Calculated properties

We ran SCAN0 on In2Ga2S5Se (C2) (-4.5% uniaxial strain along [100]) and found that its theoretical band gap is 1.96 eV.
When unstrained NbC (Fm-3m) is measured, the band gap is 0 eV (a metal, no gap). We ran DFT-PBEsol on rock salt NbC (#225) (+5.4% shear deformation between [110] and [001]) and found that its theoretical band gap is 0.00 eV.